Computed values

Within DFT-r2SCAN, a (011̄2)-oriented surface of Nb₂LaBaO₃N₃ (R3) is found to have a surface energy of 1.22 J/m².
Al₈Ir₇Os (Pm3̄m) was studied in DFT-PBEsol, where its net moment equals 0.00 μB per atom.
Ag₂Mg₅Sb₄ (P4̄2m) was studied in DFT-r2SCAN, where its shear modulus equals 21 GPa and its Young's modulus equals 54 GPa.
Within isotropic Eliashberg theory in r2SCAN, Mg7B10O2 (R-3m) (spin-orbit: if heavy) is found to have a superconducting temperature by isotropic Eliashberg theory of 13.2 K.
sulvanite-type TaCu₃Te₄ (temperature: 300) was studied in Boltzmann equation in PBEsol, where its mean lattice thermal conductivity at 300 K by the Boltzmann equation in PBEsol equals 4.82 W/(m K), its lattice thermal conductivity in its worst direction at 300 K by the Boltzmann equation in PBEsol equals 4.82 W/(m K), its ratio of the best direction's lattice thermal conductivity to the worst's at 300 K by the Boltzmann equation in PBEsol equals 1.00, its mean width of the phonons, as a share of their frequency, at 300 K by the Boltzmann equation in PBEsol equals 1.08 % and its share of the lattice thermal conductivity that is tunnelling between modes at 300 K by the Boltzmann equation in PBEsol equals 1.10 %.
The (01-18) surface of AlHf6N4 (R-3m) was studied in DFT-PBEsol, where its surface energy equals 1.92 J/m².
Within DFT-r2SCAN, Nb₂B₂C (P3̄m1) is found to have a bulk modulus of 303 GPa.
V2Be3Si (R-3m) was studied in DFT-r2SCAN, where its phonon-limited resistivity at 300 K along the best direction in r2SCAN equals 11.69 μΩ cm, its ratio of the highest to the lowest resistivity by direction in r2SCAN equals 1.15, its phonon-limited resistivity at 77 K by Ziman's formula in r2SCAN equals 0.56 μΩ cm, its rise of the phonon-limited resistivity with temperature at 300 K equals 0.470 % per K, its Drude lifetime of the electrons at 300 K in r2SCAN equals 87.2 fs and its plasma energy in r2SCAN equals 2.09 eV.
BiY₃O₆ (R3̄) was studied in DFT-HSE06, where its net moment equals 0.00 μB per atom.
Within DFT-r2SCAN, a (121̄)-oriented surface of Re₂Pb₂O₉ (C2/c) is found to have a surface energy of 0.12 J/m².
YGaH2 (Cmcm) was studied in r2SCAN+rVV10, where its volume equals 11.9 Å³ per atom.
GeSiB₂As₄O₁₃ (P1) was studied in DFT-HSE06, where its computed least direct gap equals 5.90 eV, its computed band gap with spin-orbit coupling equals 5.82 eV, its density equals 2.73 g/cm³ and its energy above competing phases equals 53 meV/atom.
Within Boltzmann equation in r2SCAN+D4, AlSi2S (P-3m1) (temperature: 300) is found to have a mean lattice thermal conductivity at 300 K by the Boltzmann equation in r2SCAN of 30.08 W/(m K), a lattice thermal conductivity in r2SCAN with dispersion forces at 300 K in the worst direction of 2.57 W/(m K), a ratio of the best direction's lattice thermal conductivity to the worst's at 300 K by the Boltzmann equation in r2SCAN of 17.06, a mean width of the phonons, as a share of their frequency, in r2SCAN with dispersion forces at 300 K of 0.5 % and a share of the lattice thermal conductivity that is tunnelling between modes at 300 K by the Boltzmann equation in r2SCAN of 0.26 %.
Within DFT-r2SCAN, the (100) surface of Pd5Cu2In2 (Cmmm) is found to have a surface energy of 1.44 J/m².
Within Boltzmann transport with scattering in proportion to the density of states (r2SCAN's bands fitted to HSE06's, with spin-orbit coupling), InAgTe₂ (R3m) (temperature: 300, bands: hse06) is found to have a Seebeck coefficient without doping at 300 K, with scattering in proportion to the density of states of -6 μV/K.
TaTiSr₂O₆ (Fm3̄m) was studied in DFT-r2SCAN, where its density equals 6.61 g/cm³, its energy above competing phases equals 1 meV/atom, its cohesive energy equals 6.67 eV/atom and its states at Fermi level equals 0.22 per eV per atom.
Within r2SCAN+U, InV7O18 (P-1) is found to have a density of 3.04 g/cm³ and an energy above competing phases of 3 meV/atom.
Within DFT-r2SCAN, CdCaF₄ (I4₁/amd) is found to have a volume of 13.2 Å³ per atom.
BaCaTaN3 (P21) was studied in DFT-r2SCAN, where its volume equals 18.9 Å³ per atom.
A (041)-oriented surface of CuCeRbSe₃ (Cmcm) was studied in r2SCAN+rVV10 (remark: perhaps lowered by a distortion), where its surface energy equals 0.54 J/m².
Na2Ta3S6 (P-62m) was studied in DFT-r2SCAN, where its net moment equals 0.00 μB per atom.
Within r2SCAN+rVV10, a (101)-oriented surface of PdSiS₃ (C2/m) is found to have a surface energy of 0.19 J/m².
Within DFT-r2SCAN, OsIr2ZnGa2Ge2 (Pnn2) is found to have a volume of 15.1 Å³ per atom.
kutnohorite CaMnC₂O₆ was studied in r2SCAN+U, where its density equals 3.17 g/cm³ and its energy above competing phases equals -1 meV/atom. Experiment gives it a density of 3.12 g/cm³ (kutnohorite).
Lu3Au3Bi4 (I-43d) (temperature: 300, bands: hse06, carriers: holes, doping: 19) was studied in strained cells' levels (r2SCAN, without spin-orbit coupling), where its holes' deformation potential equals 0.8 eV.
Within DFT-r2SCAN, Ga₂NiLa (I4₁/amd) is found to have a shear modulus of 48 GPa and a Young's modulus of 121 GPa.
Sc₃BN (R3̄m) was studied in DFT-r2SCAN, where its bulk modulus equals 109 GPa.
Ni₂GeO₄ (Pnma) was studied in r2SCAN+U, where its computed band gap equals 2.99 eV.
Within DFT-r2SCAN, Ga₆NiSr (P4/mmm) is found to have an energy of formation of -0.42 eV per atom.
Within DFT-r2SCAN, Al₄CuW₂Si (P4̄m2) is found to have a bulk modulus of 172 GPa.
1T-NiLi₂O₂ was studied in DFT-r2SCAN, where its volume equals 8.3 Å³ per atom. In the lab, NiLi2O2 (Immm) shows a volume of 9.39 Å³/atom (diffraction).
RbSi3As3 (Pmn21) was studied in r2SCAN+rVV10, where its density equals 3.59 g/cm³, its energy above competing phases equals 26 meV/atom and its cohesive energy equals 3.80 eV/atom.